Computed values

triclinic CaAg₂F₆ [P1̄, #2] by r²SCAN+rVV10 -> atomic volume 13.4 Å3/atom
tetragonal La₂Pt₄AuSb₃ [P4̄m2, #115] by DFT-r2SCAN -> atomic volume 22.4 Å3/atom
rhombohedral Co₃Ir₂ [R3̄m, #166] by DFT-r2SCAN -> atomic volume 12.6 Å3/atom
orthorhombic Y₇Fe₂Se₂ [Imm2, #44] by DFT-r2SCAN -> atomic volume 25.3 Å3/atom
Ni8Rh2Zn [C2/m] by DFT-r2SCAN -> atomic volume 11.4 Å3/atom
monoclinic NH₅VSe₂O₇ [P2₁/m, #11] by r²SCAN+U -> atomic volume 10.3 Å3/atom [experimental value: volume 10.30 Å³/atom (diffraction)]
tetragonal V₅FeIr₄ [P4/mmm, #123] by DFT-r2SCAN -> atomic volume 13.4 Å3/atom
monoclinic Tl₃SmAc₂Se₆ [C2/m, #12] by r²SCAN+rVV10 -> atomic volume 32.4 Å3/atom
tetragonal SrLa₂MgCo [P4/mmm, #123] by DFT-r2SCAN -> atomic volume 31.4 Å3/atom
cubic VCrMnIr [F4̄3m, #216] by DFT-r2SCAN -> atomic volume 13.6 Å3/atom
rhombohedral Sr₁₂RhPd₆ [R3̄, #148] by DFT-r2SCAN -> atomic volume 35.3 Å3/atom
monoclinic Rb₃BiSc₂Se₆ [C2/m, #12] by r²SCAN+rVV10 -> atomic volume 28.6 Å3/atom
K2SrPbBr6 [P21/c] by r²SCAN+rVV10 -> atomic volume 35.2 Å3/atom
tetragonal VRh₄Zn₂Sn [P4/mmm, #123] by DFT-r2SCAN -> atomic volume 14.2 Å3/atom
monoclinic Sr₂Pb(OH)₈ [P2₁/c, #14] by DFT-r2SCAN -> atomic volume 10.1 Å3/atom
tetragonal Zr₄MoIn₃ [P4/mmm, #123] by DFT-r2SCAN -> atomic volume 21.4 Å3/atom
cubic NaIrPbH₆ [F4̄3m, #216] by DFT-r2SCAN -> atomic volume 11.4 Å3/atom
triclinic C₁₂H₁₆O₃ [P1̄, #2] by r²SCAN+rVV10 -> atomic volume 8.4 Å3/atom
monoclinic Li₃Ni₂PdO₆ [C2/m, #12] by r²SCAN+U -> atomic volume 8.9 Å3/atom
trigonal Sc₃Au₂Zn [P3̄m1, #164] by DFT-r2SCAN -> atomic volume 19.1 Å3/atom
Ti4Co8Ga3Ge [R-3m] by DFT-r2SCAN -> atomic volume 12.3 Å3/atom
tetragonal La₆ScIn [P4/mmm, #123] by DFT-r2SCAN -> atomic volume 33.8 Å3/atom
hexagonal Gd₂CI [P6₃/mmc, #194] by DFT-r2SCAN -> atomic volume 23.6 Å3/atom
orthorhombic ScZn₂In [Ama2, #40] by DFT-r2SCAN -> atomic volume 18.4 Å3/atom